{"formula": "BiGaO3", "sg": "R3c", "xc": "SCAN", "theoretical E_g [eV]": 3.4}
{"formula": "CoF4Mn", "sg": "Cmm2", "case": "+0.8% uniaxial strain along [010]", "xc": "DFT-PBE", "theoretical E_g [eV]": 0.7}
{"formula": "CrInO3", "sg": "Pna21", "case": "spins alternating (010) planes", "xc": "PBE+U", "theoretical E_g [eV]": 1.7}
{"formula": "BInSb2", "sg": "P-4m2", "case": "+2% biaxial strain in the (001) plane, other dimensions held", "xc": "DFT-PBE", "theoretical E_g [eV]": 0.0}
{"formula": "Rb4GaVF12", "sg": "P-3m1", "case": "-1.5% uniaxial strain along [0001]", "xc": "hybrid DFT (HSE06)", "theoretical E_g [eV]": 2.7}
{"formula": "hafnium titanate", "sg": "Pc", "case": "-2.4% biaxial strain in the (001) plane", "xc": "hybrid DFT (HSE06)", "theoretical E_g [eV]": 4.7, "experimental value": "HfTiO4 (orthorhombic, Pbcn): optical gap = 3.42 eV (nanostructure, nanocrystalline sputtered film, allowed indirect transition, optical transmission)"}
{"formula": "YNbO4", "sg": "P2/c", "xc": "DFT-PBEsol", "theoretical E_g [eV]": 3.4, "experimental value": "YNbO4 (C2/c): optical gap = 4.4 eV (at an unstated temperature, from Tauc plots of transmittance, on a single crystal)"}
{"formula": "Mg6SeTe5", "sg": "Cmmm", "case": "+0.8% biaxial strain in the (001) plane", "xc": "DFT-PBEsol", "theoretical E_g [eV]": 0.5}
{"formula": "BiNbO6Sr2", "sg": "Amm2", "xc": "WC", "theoretical E_g [eV]": 3.3}
{"formula": "SnSe", "case": "sheet, on the lattice of GeSe", "xc": "DFT-PBEsol", "theoretical E_g [eV]": 0.9}
{"formula": "Sb4SeTe5", "sg": "R-3m", "case": "-0.75% biaxial strain in the (001) plane", "xc": "hybrid DFT (HSE06)", "remark": "doubtful: the step to a band edge, which was taken from another method's bands, may not hold here", "theoretical E_g [eV]": 0.0}
{"formula": "GeHf2O8Si", "sg": "Pmmm", "case": "on the lattice of Pb2GeSiO8", "xc": "DFT-PBEsol", "theoretical E_g [eV]": 0.9}
{"formula": "orthorhombic perovskite barium titanate", "case": "+2.4% biaxial strain in the (001) plane", "xc": "GW (G₀W₀@PBE)", "theoretical E_g [eV]": 3.8, "experimental value": "BaTiO3 (perovskite): band gap = 3.2 eV (approximate, undoped)"}
{"formula": "FeCoPdNi", "sg": "Pmmm", "xc": "WC", "theoretical E_g [eV]": 0.0}
{"formula": "w-boron nitride", "sg": "P63mc", "case": "-3% uniaxial strain along [0001]", "xc": "HSE06@PBE", "theoretical E_g [eV]": 6.7, "experimental value": "unstrained BN (hexagonal, P63/mmc): band gap = 5.95 eV"}
{"formula": "MoS4W", "sg": "P-6m2", "case": "+3% uniaxial strain along [11-20], other dimensions held", "xc": "HSE06@PBE", "theoretical E_g [eV]": 1.3, "experimental value": "unstrained MoS4W (alloy, P63/mmc): band gap = 1.4 eV (photoluminescence at ambient conditions)"}
{"formula": "SeTe2Zn3", "sg": "P3m1", "case": "+1% biaxial strain in the (0001) plane", "xc": "DFT-PBEsol", "theoretical E_g [eV]": 0.7}
{"formula": "Te", "sg": "Cmmm", "xc": "DFT (r2SCAN)", "theoretical E_g [eV]": 0.0, "experimental value": "Te (P3221): band gap = 0.33 eV"}
{"formula": "B1 potassium bromide", "xc": "B3LYP", "theoretical E_g [eV]": 5.9, "experimental value": "band gap = 7.4 eV"}
{"formula": "GeSi7", "sg": "Pmm2", "case": "at 2 GPa", "xc": "DFT-PBE", "theoretical E_g [eV]": 0.5}
{"formula": "TaNb2N3", "sg": "Cm", "xc": "r2SCAN+rVV10", "theoretical E_g [eV]": 0.0}
{"formula": "GeO8Si3", "sg": "Cmmm", "case": "+2.4% biaxial strain in the (001) plane", "xc": "DFT-PBE", "theoretical E_g [eV]": 3.6}
{"formula": "BiSbSe2Te", "sg": "R3m", "case": "+1.5% biaxial strain in the (0001) plane, other dimensions held", "xc": "hybrid DFT (HSE06)", "theoretical E_g [eV]": 0.7, "experimental value": "unstrained BiSbSe2Te (phase not stated): band gap = 0.3 eV (single crystal, approximate, bulk gap of topological insulator)"}
{"formula": "BBe2F2O3Rb", "sg": "R32", "case": "on the lattice of KBe2BO3F2", "xc": "r2SCAN+D3(BJ)", "theoretical E_g [eV]": 7.6, "experimental value": "unstrained BBe2F2O3Rb (R32): optical gap = 8.18 eV (UV absorption edge)"}
{"formula": "magnesium telluride", "sg": "P63/mmc", "case": "at 6 GPa", "xc": "HSE06@PBE", "theoretical E_g [eV]": 1.4, "experimental value": "MgTe (phase not stated) at ambient pressure: band gap = 3.49 eV"}
{"formula": "perovskite FeO3Ti", "case": "+2% biaxial strain in the (100) plane", "xc": "DFT-PBEsol", "remark": "not the ground state", "theoretical E_g [eV]": 0.0}
{"formula": "AlInO3", "sg": "C2/m", "xc": "DFT (LDA)", "theoretical E_g [eV]": 1.9}
{"formula": "hexavanadium tridecaoxide", "sg": "C2/m", "xc": "HSE03", "theoretical E_g [eV]": 0.0, "experimental value": "V6O13 (phase not stated): band gap = 0.12 eV (100 K, insulating phase, approximate, angle-integrated photoemission gap, soft X-ray photoemission)"}
{"formula": "AsBe2K2P", "sg": "P-6m2", "xc": "HSE06@PBE", "theoretical E_g [eV]": 1.6}
{"formula": "α-silicon nitride", "case": "-1.5% uniaxial strain along [0001], other dimensions held", "xc": "HSE06@PBE", "theoretical E_g [eV]": 6.0, "experimental value": "unstrained Si3N4 (P31c): optical gap = 5.6 eV (powder, diffuse reflectance edge)"}
{"formula": "Mn2FeNi3", "sg": "Pmmm", "case": "+2.25% shear strain between [010] and [100]", "xc": "RPBE", "theoretical E_g [eV]": 0.0}
{"formula": "CdTe2Zn", "sg": "R3m", "xc": "HSE06@PBE", "theoretical E_g [eV]": 1.6}